Computed values

[r2SCAN with independent particles and r2SCAN's gap] BCa2ClN2 (space group R-3m), gap: own, wavelength: 589, thickness: 500: independent-particle electronic dielectric constant = 3.59
[r2SCAN+rVV10 with independent particles and HSE06's gap] gallium(II) oxide (space group Pnnm): independent-particle electronic dielectric constant = 3.92, Abbe number = 15.3, spread in the absorption edge across light polarizations = 2.04 eV, theoretical maximum solar cell efficiency for a film 500 nm thick = 5.0 %, absorption coefficient at 589 nm = 0.00 per μm
[r2SCAN with independent particles and r2SCAN's gap] cubic zirconium oxide sulfide: independent-particle electronic dielectric constant = 7.20, Abbe number = 12.0, spread in the absorption edge across light polarizations = 0.00 eV
[an independent-particle absorption spectrum (r2SCAN, shifted to HSE06's gap)] Cu2In5Li3O10 (space group R-3m): independent-particle electronic dielectric constant = 3.87, independent-particle birefringence Δn in the long-wavelength limit = 0.108, independent-particle refractive index in the long-wavelength limit = 1.97, spread in the absorption edge across light polarizations = 0.68 eV, calculated optical absorption edge minus bandgap = 2.71 eV
[r2SCAN with independent particles and HSE06's gap] SrHgTi2O6 (space group P42/nmc): independent-particle electronic dielectric constant = 5.86, Abbe number = 13.5, spread in the absorption edge across light polarizations = 0.42 eV, theoretical maximum solar cell efficiency for a film 500 nm thick = 2.6 %, absorption coefficient at 589 nm = 0.00 per μm
[r2SCAN+rVV10 with independent particles and HSE06's gap] indium thiobromide (space group Pmmn): independent-particle electronic dielectric constant = 5.36, spread in the absorption edge across light polarizations = 0.53 eV, theoretical maximum solar cell efficiency for a film 500 nm thick = 3.6 %, absorption coefficient at 589 nm = 0.00 per μm
[r2SCAN with independent particles and HSE06's gap] CGeN2 (space group P2/c): independent-particle electronic dielectric constant = 4.42, Abbe number = 12.3, spread in the absorption edge across light polarizations = 0.76 eV, theoretical maximum solar cell efficiency for a film 500 nm thick = 4.4 %, absorption coefficient at 589 nm = 0.00 per μm
[r2SCAN with independent particles and r2SCAN's gap] KP2SiZn (space group C2/m), gap: own, wavelength: 589, thickness: 500: independent-particle electronic dielectric constant = 8.58
[an independent-particle absorption spectrum (r2SCAN, shifted to HSE06's gap)] delafossite copper(I) gallium oxide (space group R-3m): independent-particle electronic dielectric constant = 4.55, independent-particle birefringence Δn in the long-wavelength limit = 0.223, independent-particle refractive index in the long-wavelength limit = 2.13, spread in the absorption edge across light polarizations = 0.05 eV, calculated optical absorption edge minus bandgap = 2.00 eV
[r2SCAN with independent particles and HSE06's gap] dipotassium dimolybdate (space group P-1): independent-particle electronic dielectric constant = 3.69, Abbe number = 26.6, spread in the absorption edge across light polarizations = 0.15 eV, absorption coefficient at 589 nm = 0.00 per μm
[r2SCAN+rVV10 with independent particles and HSE06's gap] Br5Mg4Sb (space group C2/m): independent-particle electronic dielectric constant = 4.69, spread in the absorption edge across light polarizations = 1.79 eV, theoretical maximum solar cell efficiency for a film 500 nm thick = 16.0 %, absorption coefficient at 589 nm = 0.96 per μm
[r2SCAN+rVV10 with independent particles and r2SCAN+rVV10's gap] GeSeS (space group Pmmn): independent-particle electronic dielectric constant = 7.34, spread in the absorption edge across light polarizations = 0.95 eV
[r2SCAN with independent particles and r2SCAN's gap] Cl2Ge2S (space group Cmcm), gap: own, wavelength: 589, thickness: 500: independent-particle electronic dielectric constant = 6.62
[r2SCAN+rVV10 with independent particles and r2SCAN+rVV10's gap] dipotassium hexaiodoplatinate (space group I4/m): independent-particle electronic dielectric constant = 7.53, spread in the absorption edge across light polarizations = 0.32 eV
[r2SCAN with independent particles and HSE06's gap] Br2Te2Th (space group P-1), gap: HSE06, wavelength: 589, thickness: 500: independent-particle electronic dielectric constant = 6.16
[r2SCAN+rVV10 with independent particles and r2SCAN+rVV10's gap] Mg3AsP (space group R-3): independent-particle electronic dielectric constant = 8.24, spread in the absorption edge across light polarizations = 0.01 eV
[r2SCAN with independent particles and HSE06's gap] caesium trifluoride (space group R-3m): independent-particle electronic dielectric constant = 3.26, spread in the absorption edge across light polarizations = 3.74 eV, absorption coefficient at 589 nm = 0.00 per μm
[r2SCAN+rVV10 with independent particles and r2SCAN+rVV10's gap] CsBiHgSe3 (space group Cmcm), gap: own, wavelength: 2000, thickness: 500: independent-particle electronic dielectric constant = 9.44
[r2SCAN+rVV10 with independent particles and HSE06's gap] indium(II) telluride (space group P-3m1): independent-particle electronic dielectric constant = 9.32, spread in the absorption edge across light polarizations = 1.00 eV, theoretical maximum solar cell efficiency for a film 500 nm thick = 20.1 %, absorption coefficient at 589 nm = 5.39 per μm
[r2SCAN+rVV10 with independent particles and HSE06's gap] Cs2Re2S5 (space group R-3c): independent-particle electronic dielectric constant = 6.13, spread in the absorption edge across light polarizations = 0.07 eV, theoretical maximum solar cell efficiency for a film 500 nm thick = 19.4 %, absorption coefficient at 589 nm = 0.88 per μm
[an independent-particle absorption spectrum (r2SCAN+rVV10, shifted to HSE06's gap)] BeP2Rb4 (space group R-3m): independent-particle electronic dielectric constant = 4.51, spread in the absorption edge across light polarizations = 0.06 eV, calculated optical absorption edge minus bandgap = 0.78 eV
[r2SCAN with independent particles and G0W0's gap] TeSe (space group P1): independent-particle electronic dielectric constant = 16.94, spread in the absorption edge across light polarizations = 0.25 eV, theoretical maximum solar cell efficiency for a film 500 nm thick = 28.9 %
[r2SCAN+D4 with independent particles and r2SCAN+D4's gap] MoS4W (space group Pmm2): independent-particle electronic dielectric constant = 10.92, spread in the absorption edge across light polarizations = 0.76 eV
[r2SCAN with independent particles and HSE06's gap] BiGeO6Sb (space group P312), gap: HSE06, wavelength: 589, thickness: 500: independent-particle electronic dielectric constant = 4.36
[r2SCAN with independent particles and HSE06's gap] Zn2Mo3O8 (space group P63mc): independent-particle electronic dielectric constant = 6.70, Abbe number = 9.4, spread in the absorption edge across light polarizations = 0.09 eV, theoretical maximum solar cell efficiency for a film 500 nm thick = 5.5 %, absorption coefficient at 589 nm = 0.00 per μm
[an independent-particle absorption spectrum (r2SCAN, shifted to HSE06's gap)] antimonyl bromide (space group P21/m): independent-particle electronic dielectric constant = 4.51, spread in the absorption edge across light polarizations = 1.06 eV, birefringence (λ = 350 nm) = 0.863, 350 nm refractive index = 2.47, calculated optical absorption edge minus bandgap = 0.16 eV
[r2SCAN+rVV10 with independent particles and r2SCAN+rVV10's gap] Br6NiRb2 (space group I4/mmm): independent-particle electronic dielectric constant = 18.30, spread in the absorption edge across light polarizations = 0.26 eV
[r2SCAN with independent particles and HSE06's gap] delafossite copper aluminum dioxide (space group R-3m): independent-particle electronic dielectric constant = 4.59, Abbe number = 14.7, spread in the absorption edge across light polarizations = 0.06 eV, absorption coefficient at 589 nm = 0.00 per μm [lab value: electronic permittivity = 3.6 (single crystal, along c, refractive index from interference fringes)]
[an independent-particle absorption spectrum (r2SCAN, shifted to HSE06's gap)] SbSeBr (space group Pnma): independent-particle electronic dielectric constant = 9.22, spread in the absorption edge across light polarizations = 0.22 eV, calculated optical absorption edge minus bandgap = 0.36 eV
[r2SCAN with independent particles and HSE06's gap] AgAsMoO6 (space group Pnma): independent-particle electronic dielectric constant = 4.49, Abbe number = 15.4, spread in the absorption edge across light polarizations = 0.13 eV, theoretical maximum solar cell efficiency for a film 500 nm thick = 1.7 %, absorption coefficient at 589 nm = 0.00 per μm
[r2SCAN with independent particles and HSE06's gap] MgTa2O3N2 (space group C2/m): independent-particle electronic dielectric constant = 5.99, Abbe number = 11.7, spread in the absorption edge across light polarizations = 0.81 eV, theoretical maximum solar cell efficiency for a film 500 nm thick = 5.7 %, absorption coefficient at 589 nm = 0.00 per μm
[r2SCAN with independent particles and r2SCAN's gap] thallium fluorosilicate (space group Fm-3m), gap: own, wavelength: 589, thickness: 500: independent-particle electronic dielectric constant = 2.81